Compound, Space group, Theory, Result, experimental value
Mn2FeO5, Cmcm, r2SCAN+U, net spin moment 0.25 μB/atom, -
Mg2SiSe4, Pnma, "MPB, on r2SCAN with the gap of HSE06", minimum pitch between two waveguides at 532 nm 610 nm, -
scheelite-type ZrGeO4, -, r2SCAN+rVV10, volume 10.4 A^3/atom, volume = 10.41 Å³/atom (diffraction)
Pb4HfTi3O12, I4mm, HSE06, computed band-gap energy 3.43 eV, -